* orthorhombic SnF2, +2% uniaxial strain along [100], other dimensions held: rev-vdW-DF2 avg. NN distance rNN 2.145 Å, shortest Sn nearest-neighbour distance 2.140 Å, longest Sn bond length in the first coordination shell 2.375 Å
* CSi3 (space group R-3m): SevenNet-0 (machine-learned potential) cell volume per atom 14.3 Å3/atom
* Cd1 Hg1 S2 (space group P-4m2, #115): DFT (PBEsol) arithmetic mean of the Voigt and Reuss shear moduli 16.60 GPa, Hill Young's modulus EH 45.66 GPa, C11 89.66 GPa, C12 38.86 GPa, C13 54.78 GPa
* Ag1 K2 S4 Sb1 (space group Fddd, #70): PET-MAD-S 1.6 (machine-learned potential) cell volume per atom 28.8 Å3/atom [experiment: Ag1 K2 S4 Sb1 (Pnn2): volume 27.04 Å³/atom (diffraction)]
* Al1 Ga1 In2 Se6, atomically thin sheet, +3% biaxial strain in its plane: DFT (PBEsol) avg. NN distance rNN 2.488 Å, thickness d from the bottommost to the topmost atom 3.394 Å, shortest Se nearest-neighbour distance 2.338 Å, longest Se bond length in the first coordination shell 2.722 Å
* O2 Sn1 Sr1 (space group R3m, #160): GW (G₀W₀@PBE) calculated electronic band gap 2.69 eV
* Pb8 S6 Se1 Te1 (space group R-3m, #166), -0.5% uniaxial strain along [0001]: DFT (PBE) a-axis lattice constant 4.321 Å, lattice parameter c 84.17 Å, crystallographic density Dx 7.529 g/cm3, avg. NN distance rNN 3.030 Å, shortest S nearest-neighbour distance 3.005 Å, longest S bond length in the first coordination shell 3.018 Å
* Hg1 Mg2 Se1 Te2 (space group I-4m2, #119), +3.6% biaxial strain in the (001) plane: DFT (PBEsol) a-axis lattice constant 4.667 Å, lattice parameter c 17.29 Å, crystallographic density Dx 5.144 g/cm3, avg. NN distance rNN 2.713 Å, shortest Hg nearest-neighbour distance 2.828 Å, longest Hg bond length in the first coordination shell 2.828 Å
* cubic SnTe, +0.8% uniaxial strain along [110]: r2SCAN meta-GGA strain energy 0.357 meV/atom, uniaxial stress σ (positive in tension) 0.452 GPa
* cristobalite-like BAsO4, +1% uniaxial strain along [110]: DFT (PBE) a-axis lattice constant 4.612 Å, lattice parameter c 6.844 Å, crystallographic density Dx 3.417 g/cm3, avg. NN distance rNN 1.522 Å, shortest O nearest-neighbour distance 1.482 Å, longest O bond length in the first coordination shell 1.482 Å [experiment: unstrained BAsO4 (tetragonal, I-4): a = 4.459, c = 6.796 Å, density 3.64 g/cm³ (298 K)]
* O3 Sr1 Ti1 (space group Amm2, #38), on the lattice of BaTiO3: DFT (PBE) (remark: without LO-TO splitting) highest optical phonon frequency at Γ 573 1/cm [experiment: unstrained O3 Sr1 Ti1 (cubic perovskite, Pm-3m): highest zone-centre phonon 544 cm⁻¹ (single crystal, 300 K, infrared ellipsometry)]
* Nb4AlN5 (space group C2/m): PET-OMat-S (machine-learned potential) E_f -0.99 eV atom⁻¹